Simulation summary

[GGA-PBE] EuPd2Ge2 (P4/nmm), (110) in-plane biaxial strain of +0.75%: unit-cell edge length a = 4.360 angstrom, c = 10.36 angstrom, ρ = 8.604 g/cc, mean nearest-neighbour distance = 2.684 angstrom, shortest Eu nearest-neighbour distance = 3.287 angstrom, longest Eu bond length in the first coordination shell = 3.410 angstrom
[GGA-PBEsol] La2Al3In (Pmm2): unit-cell edge length a = 3.823 angstrom, b-axis length = 4.691 angstrom, c = 8.145 angstrom, ρ = 5.382 g/cc, mean nearest-neighbour distance = 2.876 angstrom, shortest In nearest-neighbour distance = 2.742 angstrom
[r²SCAN] tetragonal tungsten monoboride, (001) in-plane biaxial strain of +0.8%: unit-cell edge length a = 3.158 angstrom, c = 16.80 angstrom, ρ = 15.44 g/cc, mean nearest-neighbour distance = 2.116 angstrom, shortest W nearest-neighbour distance = 2.335 angstrom, longest W bond length in the first coordination shell = 2.465 angstrom [observed: unstrained WB (α, MoB type, I41/amd): a = 3.115, c = 16.93 Å; unstrained WB (δ, tetragonal, I41/amd): density 15.74 g/cm³ (theoretical (X-ray) density)]
[GGA-PBE] Hf2ZrNb2N5 (I4mm): unit-cell edge length a = 3.178 angstrom, c = 22.61 angstrom, ρ = 10.24 g/cc, mean nearest-neighbour distance = 2.232 angstrom, shortest N nearest-neighbour distance = 2.206 angstrom, longest N bond length in the first coordination shell = 2.341 angstrom
[GGA-PBE] SrAl4 (I4/mmm), -3% uniaxial strain along [001]: unit-cell edge length a = 4.496 angstrom, c = 10.92 angstrom, ρ = 2.942 g/cc, mean nearest-neighbour distance = 2.780 angstrom, shortest Al nearest-neighbour distance = 2.561 angstrom, longest Al bond length in the first coordination shell = 2.675 angstrom [observed: unstrained SrAl4 (I4/mmm): a = 4.461, c = 11.209 Å, density 2.948 g/cm³ (X-ray density)]
[GGA-PBE] TmTb2Co7B2 (P63/mmc): unit-cell edge length a = 5.036 angstrom, c = 14.19 angstrom
[GGA-PBEsol] WTiO4 (Cmmm): unit-cell edge length a = 6.631 angstrom, b-axis length = 6.859 angstrom, c = 2.841 angstrom, ρ = 7.601 g/cc, mean nearest-neighbour distance = 1.971 angstrom, shortest O nearest-neighbour distance = 1.958 angstrom
[PBE+U] Ni2GeO4 (nickel germanate) (Fd-3m): unit-cell edge length a = 8.313 angstrom [observed: a = 8.231 Å (spinel)]
[PBE+U] La2Mn2SiO7 (P21212): unit-cell edge length a = 7.956 angstrom, b-axis length = 7.960 angstrom, c = 5.603 angstrom
[PBE+U] Sr3Eu2Ga9 (R-3m): unit-cell edge length a = 5.777 angstrom, c = 35.12 angstrom
[PBE+D3(BJ)] CoSnH3 (Cmcm), -1.5% uniaxial strain along [001]: unit-cell edge length a = 3.253 angstrom, b-axis length = 13.18 angstrom, c = 4.612 angstrom, ρ = 6.068 g/cc, mean nearest-neighbour distance = 1.480 angstrom, shortest Co nearest-neighbour distance = 1.591 angstrom
[GGA-PBE] ordered MnGa0.5Al0.5 (Pmmm): unit-cell edge length a = 2.728 angstrom, b-axis length = 3.587 angstrom, c = 5.439 angstrom, ρ = 6.445 g/cc, mean nearest-neighbour distance = 2.631 angstrom